Simulation summary

When AlHBr (Immm, orthorhombic) is calculated with GAM (remark: doubtful: it relaxed to a cell whose proportions differ from the given one's by over 8%), the mean electronic relative permittivity is 3.937 and the long-wavelength refractive index (mean over directions) is 1.984. We ran GGA-PBEsol on the titanium zirconium nitride Ti4ZrN4 (I4/m, tetragonal) and found that its density of states within about 0.2 eV of the Fermi level is 0.466 states/eV per atom. We ran GGA-PBEsol on the cesium lithium telluride CsLiTe (P-6m2, hexagonal) and found that its shear modulus (Hill average) is 11.35 GPa, its Young's modulus (Hill average) is 28.15 GPa, its elastic constant C11 is 36.94 GPa, its elastic constant C12 is 13.12 GPa and its elastic constant C13 is 8.02 GPa. When reidite-type HfSiO4 (-2.4% equibiaxial strain in (110)) is calculated with HSE12s, the computed smallest direct gap is 7.101 eV. We ran GGA-PBEsol on the niobium aluminum carbide Nb3AlC (Pm-3m, cubic) and found that its energy of formation is -0.23 eV per atom. We ran GGA-PBEsol on KBa2PO (P4/mmm) and found that its computed band gap is 0.42 eV. We ran r²SCAN on intermetallic InSnCu4 (F-43m, cubic) (remark: doubtful) and found that its density of states within about 0.2 eV of the Fermi level is 0.230 states/eV per atom. We ran r2SCAN+D3(BJ)-ATM on Pt2TiS2Se4 (P3m1, trigonal) (-1% equibiaxial strain in (0001)) (remark: doubtful: so small a gap may close between the k-points) and found that its computed band gap is 0.07 eV. When the magnesium calcium oxide Mg3CaO4 (Cmmm, orthorhombic) is calculated with B3LYP, the computed smallest direct gap is 6.272 eV. When intermetallic FeGa2 (Pmmm, orthorhombic) is calculated with PET-OMat-S (machine-learned potential), the elastic Debye temperature is 392.1 K. We ran GGA-PBEsol on Ga4SiGeS2 (I-4, tetragonal) and found that its mean electron mass is 0.08 electron masses. When ordered Si0.5Ge0.5 (P3m1, trigonal) is calculated with GGA-PBEsol, the lowest optical phonon at the zone centre (negative if imaginary) is 56.94 cm⁻¹. We ran r²SCAN on the indium vanadium selenide InVSe2 (P-6m2, hexagonal) ([0001]–[1-100] shear strain: +1.5%) (remark: without LO-TO splitting) and found that its top optical phonon is 378 cm⁻¹. When the scandium hafnium niobium germanide Sc2HfNbGe2 (P-4m2, tetragonal) (lattice fixed to that of Sc2TiNbGe2) is calculated with LAK, the density of states within about 0.2 eV of the Fermi level is 0.677 states/eV per atom. We ran optB88-vdW on intermetallic HfPt2Ga (P63/mmc, hexagonal) and found that its density of states within about 0.2 eV of the Fermi level is 0.447 states/eV per atom. We ran vdW-DF-cx on intermetallic PtRuCuAl3 (Pmm2, orthorhombic) and found that its density of states within about 0.2 eV of the Fermi level is 0.585 states/eV per atom. When B2 PdMn (Pm-3m, cubic) ([110]–[001] shear strain: +5.4%) is calculated with HSE06 (remark: not the ground state), the density of states within about 0.2 eV of the Fermi level is 0.403 states/eV per atom, the spin polarisation near the Fermi level is -31.08 %, the largest spin moment on one atom is 4.472 μB, the energy relative to the unstrained cell is 10.48 meV/atom and the shear stress is 3.932 GPa. As measured, unstrained PdMn (CuAuI type, P4/mmm) has an ordered moment of 4.4 μB (for Mn, 298 K, neutron diffraction). We ran HSE06 on the potassium gold fluoride KAuF6 (R-3, rhombohedral) (lattice fixed to that of RbAuF6) and found that its computed band gap is 4.46 eV. When 2H-SiC (P63mc, hexagonal) ([1-100]–[0001] shear strain: +4.5%) is calculated with GGA-PBEsol (remark: without LO-TO splitting), the top optical phonon is 826 cm⁻¹. Experimentally, unstrained SiC (3-layer polytype, F-43m) has a highest zone-centre phonon of 795 cm⁻¹ (Raman). When ZrHf3CN3 (I4mm, tetragonal) is calculated with LDA (remark: doubtful: it includes the strain energy of another functional's geometry), the energy of formation is -1.94 eV per atom. When TiPtSi (P63mc) is calculated with PET-OMat-S (machine-learned potential), the elastic constant C44 is 66.55 GPa, the Poisson's ratio (Hill average) is 0.334, the longitudinal speed of sound in a polycrystal is 5.033 km/s, the transverse speed of sound in a polycrystal is 2.510 km/s and the elastic Debye temperature is 335.5 K. We ran PET-OMat-S (machine-learned potential) on pyrite-type MgSe2 and found that its mean lattice thermal conductivity at 300 K is 5.765 W/(m K) and its mean lattice thermal conductivity at 300 K with a single isotope of each element is 6.143 W/(m K). When SnV4B2Se (P-6m2, hexagonal) is calculated with PBEsol+DMFT, the largest lasting moment of a d shell in the paramagnet is 0.196 μB, the largest instantaneous moment of a d shell is 1.847 μB and the mass enhancement of the quasiparticles is 1.272. When PtTi2S3Se3 (P3m1, trigonal) is calculated with r2SCAN+D3(BJ), the lowest optical phonon at the zone centre (negative if imaginary) is 24.24 cm⁻¹.